We ran PBEsol on an atomically thin sheet of TiSnS2Se2 and found that its lattice parameter a is 3.526 angstrom, its lattice parameter b is 6.399 angstrom, its average nearest-neighbor distance ⟨dNN⟩ is 2.494 angstrom and its thickness d from the bottommost to the topmost atom is 3.022 angstrom.
When Y2PtZn (space group P4/mmm, #123) (biaxially strained by +1% in the (001) plane, cell otherwise fixed) is calculated with PBE, the lowest ω_opt(Γ) (< 0 if imaginary) is 76.87 cm-1.
When ScAlO3 (space group R3c, #161) is calculated with RPBE, the hole eff. mass (directional harmonic avg.) is 1.176 m_e, the arithmetic mean of the Voigt and Reuss shear moduli is 98.34 GPa, the E_Hill is 247.1 GPa, the C11 is 350.6 GPa and the C12 is 150.1 GPa. Experimentally, ScAlO3 (perovskite, Pnma) has a shear modulus of 140 GPa (isotropic aggregate value).
We ran PBE on BaMnCu2 (space group P4/mmm, #123) and found that its net spin moment is 0.98 μB/atom.
We ran PBE on simple cubic Bi and found that its DOS within ~0.2 eV of EF is 0.592 states/eV per atom.
We ran PBEsol on InGaAl2Sb4 (space group P3m1, #156) (biaxially strained by -3% in the (0001) plane, cell otherwise fixed) (remark: doubtful) and found that its strain-induced change in total energy is 22.14 meV/atom.
When zinc-blende SnGe is calculated with PW91 (remark: doubtful), the DOS within ~0.2 eV of EF is 0.051 states/eV per atom.
We ran r2SCAN+SOC on TaVN2 (space group P-6m2, #187) ((0001) biaxial strain, ε = -1%) and found that its DOS within ~0.2 eV of EF is 0.053 states/eV per atom.
When Mg4GeSiO8 (space group P3m1, #156) is calculated with GLLB-SC (remark: doubtful: the differences between the cells may be largely numerical noise or rounding), the me* is 0.51 m_e.
We ran PBE on CoAl (space group R-3m, #166) ((0001) biaxial strain, ε = -0.5%) and found that its mean atomic volume is 12.9 Å³/atom.
We ran PBE on Co (space group Fm-3m, #225) and found that its C12 is 174.8 GPa, its C44 is 146.1 GPa and its maximum spin magnetic moment on a single atom is 1.643 Bohr magnetons. When it is measured, the C12 is 160 GPa (298 K) and the C44 is 92 GPa (298 K). When Co (cubic close-packed (fcc), nanocrystalline, Fm-3m) is measured, the ordered moment is 1.8 μB (film, 21.6 nm, for Co, 300 K, SQUID magnetometry).
When rock-salt PbTe (space group Fm-3m) (-1% biaxial strain in the (110) plane) is calculated with rev-vdW-DF2, the theoretical band gap Eg is 0.65 eV. When unstrained PbTe (rock-salt, Fm-3m) is measured, the band gap is 0.3 eV.
We ran PBEsol on LaSi2 (space group P6/mmm, #191) (cell parameters taken from LaGa2) (remark: doubtful; without LO-TO splitting) and found that its highest-frequency Γ mode without LO–TO splitting is 306 cm-1.
When TlPbI3 (space group Pm-3m, #221) (under an applied pressure of 4 GPa) is calculated with PBE (remark: without LO-TO splitting), the highest-frequency Γ mode without LO–TO splitting is 135 cm-1.
We ran PBE on MnPtNi2 (space group Pmmm, #47) (+0.5% [001] uniaxial strain) and found that its mean atomic volume is 12.9 Å³/atom.
We ran PBE on zinc-blende GaAs (space group F-43m) (+3% biaxial strain in the (001) plane) and found that its mean atomic volume is 24.7 Å³/atom. Experiment gives unstrained GaAs (F-43m) a volume of 22.59 Å³/atom (diffraction).
When MnFe2Pd4Ni5 (space group Pmmm, #47) is calculated with PBEsol, the formation enthalpy is -0.08 eV/atom.
We ran revPBE+D3(BJ) on an atomically thin sheet of SiS2 (cell parameters taken from GeS2) and found that its theoretical band gap Eg is 1.62 eV.
We ran rev-vdW-DF2 on SnCd3Se2Te2 (space group P4mm, #99) ((001) biaxial strain, ε = +3%) and found that its lattice parameter a is 4.354 angstrom, its unit cell dimension c is 11.74 angstrom, its ρ_calc is 6.485 g/cm³, its average nearest-neighbor distance ⟨dNN⟩ is 2.850 angstrom, its minimum first-shell coordination distance d_min of Se is 2.793 angstrom and its maximum first-shell Se–neighbour separation r_max is 3.079 angstrom.
When Pt2CuAl6 (space group I4/mmm, #139) is calculated with EAM (force field), the mean atomic volume is 16.9 Å³/atom.
When rhombohedral FeF3 (space group R-3c) is calculated with r2SCAN (remark: not the ground state), the maximum spin magnetic moment on a single atom is 4.328 Bohr magnetons. Experiment gives it an ordered moment of 4.45 μB (rhombohedral, for Fe, neutron diffraction).
We ran rev-vdW-DF2 on WMoS2Te2 (space group P-6m2, #187) ((10-10) biaxial strain, ε = +1%) and found that its mean atomic volume is 21.6 Å³/atom.
When NbMoSe4 (space group Cm) is calculated with GFN1-xTB (tight binding), the theoretical band gap Eg is 0.00 eV.
When TlRbH2 (space group P4/mmm, #123) is calculated with r2SCAN, the θD from the mean sound velocity is 158.9 K.
We ran PBEsol on Na2SnMoO6 (space group R-3) and found that its me* is 0.78 m_e.
We ran PBE on Ag3Ga3Sn2 (space group Pmm2, #25) (under an applied pressure of 1 GPa) and found that its maximum first-shell Sn–neighbour separation r_max is 3.519 angstrom and its (V − V0)/V0 is -1.799 %.
We ran GFN1-xTB (tight binding) on CuPt-ordered GaAlAs2 (space group R3m) and found that its mean atomic volume is 22.8 Å³/atom.
When TiGe3O8 (space group Immm) is calculated with PBE, the lattice parameter a is 5.868 angstrom, the lattice parameter b is 6.384 angstrom, the unit cell dimension c is 6.418 angstrom, the ρ_calc is 5.439 g/cm³ and the average nearest-neighbor distance ⟨dNN⟩ is 1.911 angstrom.
We ran WC on Mn3Pt (space group P63/mmc, #194) (+4.5% [1-100] uniaxial strain) and found that its DOS at EF is 0.504 states/eV per atom.
When 27R-SiC (biaxially strained by +3% in the (0001) plane, cell otherwise fixed) is calculated with PBEsol, the theoretical direct band gap is 2.992 eV. Experiment gives unstrained SiC (3C, F-43m) a smallest direct gap of 6.0 eV (298 K).
When GaAl3P4 (space group Cm, #8) is calculated with PBEsol, the ρ_calc is 2.796 g/cm³, the average nearest-neighbor distance ⟨dNN⟩ is 2.364 angstrom, the lattice parameter a is 12.81 angstrom, the lattice parameter b is 3.864 angstrom, the unit cell dimension c is 6.690 angstrom and the interaxial angle β in the conventional cell is 100.0 °.
When an atomically thin sheet of P2Se3 (+2% in-plane uniaxial strain perpendicular to the shortest lattice vector) is calculated with PBEsol, the hole eff. mass (directional harmonic avg.) is 0.557 m_e, the strain-induced change in total energy is 2.264 meV/atom and the in-plane uniaxial stress (+ tensile, − compressive) is 0.791 N/m.